Simulation summary

Task: estimate the HSE06+D3 result for orthorhombic CdEuGeS₄ (Ama2, orthorhombic).
Answer: average volume per atom 23 A^3/atom

Task: estimate the revTPSS result for orthorhombic cesium tetrachlorocuprate (Pnma, orthorhombic) (remark: in its own antiferromagnetic order).
Answer: magnetic moment 0.0 μB/atom
As measured, Cs2CuCl4 (tetragonal layered, I4/mmm) has a saturation moment per atom of 0.1557 μB (in the basal plane, 2 K, SQUID magnetization).

Q: What does r2SCAN0 give for C54 TiSi2 (Fddd)?
A: The average volume per atom is 14 A^3/atom.
Experimentally, it has a volume of 14.14 Å³/atom (diffraction).

Q: What does AM05 give for cubic zinc chromite (Fd3̄m, cubic)?
A: The elastic modulus C33 is 261 GPa, the elastic modulus C44 is 65.7 GPa and the elastic modulus C66 is 65.7 GPa.

Task: estimate the r²SCAN result for Fe2VSn (Fm-3m).
Answer: E_f 0.0 eV per atom

Task: estimate the r2SCAN+rVV10 result for cubic AuEr (Pm3̄m, cubic).
Answer: average volume per atom 22 A^3/atom
In experiments on AuEr (Pm-3m), the volume is 22.08 Å³/atom (diffraction).

Task: estimate the HISS result for klockmannite copper(II) selenide (P6₃/mmc, hexagonal) (on the r2SCAN structure).
Answer: theoretical band gap 0.0 eV

Task: estimate the BEEF-vdW, Reuss's bound, as under hydrostatic pressure result for NaSi3BO8 (P-1).
Answer: compression modulus 70 GPa
As measured, it has a bulk modulus of 68.7 GPa (triclinic feldspar, B ordered in T1o, high-pressure powder X-ray diffraction).

Task: estimate the G₀W₀@HSE06 result for orthorhombic Ba₂InSbSe₅ (Cmc2₁, orthorhombic) (on the r2SCAN+rVV10 structure).
Answer: theoretical minimum vertical gap between the valence and conduction bands 2.44 eV

Q: What does GGA-PBE give for Cs2ZnGe3Te8 (P212121)?
A: The unit-cell parameter a is 8.313 angstrom, the lattice parameter b is 14.121 angstrom and the unit-cell parameter c is 19.014 angstrom.
As measured, it has a = 8.134, b = 13.114, c = 18.826 Å (293 K, diffraction, on the paper's own axes).

Task: estimate the HSE06+D3 result for cubic MnPd (Pm3̄m, cubic).
Answer: average volume per atom 15 A^3/atom
As measured, MnPd (Pm-3m) has a volume of 15.63 Å³/atom (diffraction).

Q: What does BLYP give for antimonselite (antimony selenide) (remark: it relaxed far from the starting structure; the highest polar mode's)?
A: The zone-center transverse-optic mode frequency ωTO is 220 cm^-1.

Q: What does r2SCANh give for wulfenite (PbMoO4) (I41/a)?
A: The highest Γ phonon frequency (with NAC) is 913 cm^-1.

Q: What does PBEsol, at 300 K with vibrations, on the crystal relaxed again in that give for C15 yttrium dialuminide?
A: The average volume per atom is 20 A^3/atom.

Q: What does r²SCAN give for rutile iron(II) fluoride (P4₂/mnm, tetragonal)?
A: The theoretical band gap is 1.3 eV.

Q: What does PET-MAD (a learned potential that was trained on r2SCAN), at its own relaxed structure and not DFT's give for orthorhombic silver sulfate (Fddd, orthorhombic)?
A: The E_f is -1.0 eV per atom.
Experiment gives Ag2SO4 (Fddd) a formation enthalpy of -716 kJ/mol (298.15 K, evaluated thermochemical table).

Q: What does revPBE give for cubic iron aluminate (Fd3̄m, cubic)?
A: The E_f is -2.2 eV per atom.
As measured, it has a formation enthalpy of -470 kcal/mol (298 K).

Task: estimate the BEEF-vdW result for orthorhombic CsGdTe₃Zn (Cmcm, orthorhombic).
Answer: average volume per atom 39 A^3/atom
In the lab, it shows a volume of 35.98 Å³/atom (153 K, diffraction).

Task: estimate the GGA-PBE result for scheelite-type NaIO4 (I41/a).
Answer: theoretical band gap 1.9 eV

Q: What does r2SCANh give for half-Heusler PtSnTi?
A: The average volume per atom is 20 A^3/atom.
Measurements on PtSnTi (F-43m) find a volume of 19.48 Å³/atom (diffraction).

Q: What does B3LYP give for cubic C₆Cr₂₃ (Fm3̄m, cubic)?
A: The theoretical band gap is 0.2 eV.
Experiment gives C6Cr23 (Fm-3m) a band gap of 0 eV (metallic, no gap).

Q: What does revPBE+D3 give for rock-salt CaS (Fm-3m)?
A: The zone-center transverse-optic mode frequency ωTO is 241 cm^-1.
In experiments on it, the zone-centre TO phonon is 229 cm⁻¹.

Q: What does SCAN give for BaMgF4 (Cmc21)?
A: The theoretical band gap is 8.0 eV.
Experimentally, it has an optical gap of 9.5 eV (absorption onset from transmission and excitation spectra).

Task: estimate the rev-vdW-DF2 result for NdAlGe (I41md).
Answer: E_f -0.7 eV per atom